r2SCAN meta-GGA gives ZnSc2O4 spinel a highest mode slope of 5.2 cm-1/GPa, a highest mode Gruneisen parameter of 1.36, a least Gruneisen parameter of modes from 50 cm-1 of -1.1 and a bulk modulus of 165 GPa.
Experimentally, BPO4 (I-4) has a bulk modulus of 56 GPa (powder, high-pressure X-ray diffraction). r2SCAN meta-GGA gives cristobalite-type BPO4 (I-4) a highest mode slope of -1.4 cm-1/GPa, a highest mode Gruneisen parameter of -0.08, a least Gruneisen parameter of modes from 50 cm-1 of -0.08 and a bulk modulus of 60 GPa.
r2SCAN meta-GGA gives ZrOSe (P2_13, #198) a highest mode slope of 6.3 cm-1/GPa, a highest mode Gruneisen parameter of 1.62, a least Gruneisen parameter of modes from 50 cm-1 of 0.09 and a bulk modulus of 133 GPa.
r2SCAN meta-GGA gives Ta2Pt3S8 (Pbam, #55) a highest mode slope of 8.2 cm-1/GPa, a highest mode Gruneisen parameter of 0.59, a least Gruneisen parameter of modes from 50 cm-1 of -0.01 and a bulk modulus of 29 GPa.
r2SCAN+rVV10 predicts that tin(II) monofluorophosphate (P2_1/c, #14) has a highest mode slope of 5.1 cm-1/GPa, a highest mode Gruneisen parameter of 0.10, a least Gruneisen parameter of modes from 50 cm-1 of -0.2 and a bulk modulus of 23 GPa.
r2SCAN meta-GGA predicts that Nd2RhSi3 (P6/mmm, #191) has a highest mode slope of 7.8 cm-1/GPa, a highest mode Gruneisen parameter of 1.86, a least Gruneisen parameter of modes from 50 cm-1 of 0.9 and a bulk modulus of 102 GPa.
In the lab, Fe0.60Ni0.40 (alloy, Fm-3m) shows a bulk modulus of 129 GPa (paramagnetic-state modulus). r2SCAN meta-GGA predicts that Fe3Ni2 (P4/mmm, #123) has a highest mode slope of 3.2 cm-1/GPa, a highest mode Gruneisen parameter of 1.95, a least Gruneisen parameter of modes from 50 cm-1 of 1.55 and a bulk modulus of 187 GPa.
Experimentally, ZnSe (zincblende, F-43m) has a bulk modulus of 62 GPa (ultrasonic). r2SCAN meta-GGA predicts that 6H-zinc(II) selenide has a highest mode slope of 4.4 cm-1/GPa, a highest mode Gruneisen parameter of 1.18, a least Gruneisen parameter of modes from 50 cm-1 of -1.3 and a bulk modulus of 65 GPa.
r2SCAN+U gives cubic quadruple perovskite CdMn7O12 a highest mode slope of 4.6 cm-1/GPa, a highest mode Gruneisen parameter of 1.58, a least Gruneisen parameter of modes from 50 cm-1 of 0.1 and a bulk modulus of 203 GPa.
r2SCAN meta-GGA predicts that RbHoO2 (R-3m) has a highest mode slope of 5.2 cm-1/GPa, a highest mode Gruneisen parameter of 0.96, a least Gruneisen parameter of modes from 50 cm-1 of 0.92 and a bulk modulus of 90 GPa.
r2SCAN+U predicts that CaNiP2O7 (P-1, #2) has a highest mode slope of 5.8 cm-1/GPa, a highest mode Gruneisen parameter of 0.44, a least Gruneisen parameter of modes from 50 cm-1 of -0.4 and a bulk modulus of 89 GPa.
r2SCAN meta-GGA predicts that SrAuSi3 (I4mm, #107) (remark: In frozen waves, with the same functional and other k-points, the mode nearest to the one at 375 cm⁻¹ lies at 356, so that frequency is doubtful) has a highest mode slope of 5.8 cm-1/GPa, a highest mode Gruneisen parameter of 1.39, a least Gruneisen parameter of modes from 50 cm-1 of 1.14 and a bulk modulus of 90 GPa.
r2SCAN meta-GGA gives Hf2CN (R-3m, #166) a highest mode slope of 3.2 cm-1/GPa, a highest mode Gruneisen parameter of 1.28, a least Gruneisen parameter of modes from 50 cm-1 of 1.28 and a bulk modulus of 263 GPa.
r2SCAN meta-GGA predicts that YMn2Si2 (I4/mmm) has a highest mode slope of 4.4 cm-1/GPa, a highest mode Gruneisen parameter of 1.50, a least Gruneisen parameter of modes from 50 cm-1 of 1.18 and a bulk modulus of 128 GPa.
r2SCAN meta-GGA gives La7Rh3 (P6_3mc, #186) a highest mode slope of 2.7 cm-1/GPa, a highest mode Gruneisen parameter of 0.90, a least Gruneisen parameter of modes from 50 cm-1 of -0.4 and a bulk modulus of 45 GPa.
In the lab, YTiO3 (Pnma) shows a bulk modulus of 163 GPa (orthorhombic perovskite (GdFeO3 type), 295 K, synchrotron powder XRD in diamond-anvil cell). r2SCAN+U gives GdFeO3-type YTiO3 a highest mode slope of 4.5 cm-1/GPa, a highest mode Gruneisen parameter of 1.29, a least Gruneisen parameter of modes from 50 cm-1 of 0.19 and a bulk modulus of 186 GPa.
r2SCAN meta-GGA predicts that In2O(PO4) (P-1, #2) has a highest mode slope of 2.3 cm-1/GPa, a highest mode Gruneisen parameter of 0.20, a least Gruneisen parameter of modes from 50 cm-1 of 0.2 and a bulk modulus of 94 GPa.
r2SCAN meta-GGA predicts that BiAl2S4 (P4/nnc, #126) has a highest mode slope of 7.2 cm-1/GPa, a highest mode Gruneisen parameter of 0.32, a least Gruneisen parameter of modes from 50 cm-1 of -0.2 and a bulk modulus of 24 GPa.
r2SCAN meta-GGA gives chalcopyrite BeSnAs2 (I-42d) a highest mode slope of 12.9 cm-1/GPa, a highest mode Gruneisen parameter of 1.69, a least Gruneisen parameter of modes from 50 cm-1 of -0.7 and a bulk modulus of 68 GPa.
r2SCAN meta-GGA gives Y6IrO12 (R-3, #148) a highest mode slope of 4.8 cm-1/GPa, a highest mode Gruneisen parameter of 1.05, a least Gruneisen parameter of modes from 50 cm-1 of 0.9 and a bulk modulus of 155 GPa.
r2SCAN meta-GGA gives double perovskite Sr2SmSbO6 a highest mode slope of 6.4 cm-1/GPa, a highest mode Gruneisen parameter of 1.24, a least Gruneisen parameter of modes from 50 cm-1 of 0.2 and a bulk modulus of 141 GPa.
As measured, La4Ni3O10 (monoclinic trilayer Ruddlesden-Popper, P21/c) has a bulk modulus of 188 GPa (powder, 300 K, high-pressure synchrotron XRD). r2SCAN+U gives tetragonal La4310 a highest mode slope of 7.1 cm-1/GPa, a highest mode Gruneisen parameter of 1.94, a least Gruneisen parameter of modes from 50 cm-1 of 0.93 and a bulk modulus of 177 GPa.
r2SCAN meta-GGA gives AuAl (Pnma, #62) a highest mode slope of 4.2 cm-1/GPa, a highest mode Gruneisen parameter of 1.52, a least Gruneisen parameter of modes from 50 cm-1 of 0.4 and a bulk modulus of 119 GPa.
r2SCAN meta-GGA predicts that Ca2LaSbO6 (P21/c) has a highest mode slope of 5.8 cm-1/GPa, a highest mode Gruneisen parameter of 1.08, a least Gruneisen parameter of modes from 50 cm-1 of -1.6 and a bulk modulus of 130 GPa.